First-principles data

## SrSn2Ge2 in P-3m1
DFT-PBEsol results
average volume per atom: 27.1 Å3/atom

## ZnPt<sub>2</sub>In in Pmm2, orthorhombic
DFT-r2SCAN results
calculated bandgap energy: 0.00 eV

## CsGaPH in P3m1, trigonal
rMS-RPBEl results
hole effective mass (harmonic mean over directions): 0.695 mₑ

## Mo<sub>5</sub>Cu in P4/mmm, tetragonal
DFT-PBEsol results
density of electronic states g(E) within roughly 0.2 eV on either side of the Fermi level: 0.874 states/eV per atom
orientationally averaged unscreened plasma frequency: 5.118 eV
ħω_p,ab: 4.919 eV
c-axis unscreened plasma energy: 5.494 eV
orientation-averaged ρλ product: 8.453 10⁻¹⁶ Ω m²
ab-plane ρ × λ: 9.107 10⁻¹⁶ Ω m²

## Y4PAsBi2 in P2/m, on the lattice of Sc4PAsBi2
DFT-PBEsol results
lowest ω<sub>opt</sub>(Γ) (< 0 if imaginary): 67.14 1/cm

## AgTlI<sub>4</sub> in I-4, tetragonal, pressure: 3 GPa
WC results
calculated direct gap E<sub>g</sub>,dir: 0.201 eV

## Rb<sub>2</sub>KCl<sub>3</sub> in P-3m1, trigonal
DFT-HSE06 results
calculated direct gap E<sub>g</sub>,dir: 6.252 eV

## ordered Mg<sub>0.75</sub>Cd<sub>0.25</sub>Te in P-43m, cubic, pressure: 1 GPa
DFT-HSE06 results
calculated direct gap E<sub>g</sub>,dir: 2.802 eV
experiment: Mg0.75Cd0.25Te (alloy, F-43m): band gap 2.8 eV (film)

## Cs<sub>4</sub>AuAgAs<sub>2</sub> in C2/m, monoclinic
PET-MAD-S 1.6 (machine-learned potential) results
lowest ω<sub>opt</sub>(Γ) (< 0 if imaginary): 39.52 1/cm

## Ba2AgAu in P3m1
MACE-MPA-0 (machine-learned potential) results
stiffness matrix element C44: 4.53 GPa
isotropic Poisson ratio (VRH): 0.304
longitudinal acoustic velocity (polycrystalline average): 1.849 km/s
transverse wave speed c<sub>T</sub> in a polycrystalline solid: 0.981 km/s
Debye temperature Θ<sub>D</sub> from the average sound velocity: 91.30 K

## ordered Sc<sub>0.5</sub>Ga<sub>0.25</sub>Al<sub>0.25</sub>N in I-4, tetragonal
DFT-PBEsol results
Debye temperature Θ<sub>D</sub> from the average sound velocity: 538.2 K

## ordered Mg<sub>0.2</sub>Cd<sub>0.8</sub>S in R3m, rhombohedral, biaxially strained by -1.2% in the (11-20) plane
DFT-r2SCAN results
remark: without LO-TO splitting
highest-frequency Γ mode without LO–TO splitting: 377 1/cm

## Ir<sub>2</sub>Ni in Immm, orthorhombic
DFT-PBEsol results
average volume per atom: 12.9 Å3/atom

## LiGaGeSeS<sub>3</sub> in P1, triclinic
r²SCAN+D3(BJ)-ATM results
remark: doubtful: it includes the strain energy of another functional's geometry
formation energy per atom: -0.87 eV atom⁻¹

## monoclinic Cu<sub>2</sub>SiS<sub>3</sub>, +3% biaxial strain parallel to (001), zero out-of-plane strain
r²SCAN+D3(BJ) results
calculated bandgap energy: 1.38 eV
experiment: unstrained Cu2SiS3 (Cc): band gap 2.56 eV (powder)

## ScIr<sub>2</sub>NiB in P4/mmm, tetragonal
DFT-r2SCAN results
average volume per atom: 13.2 Å3/atom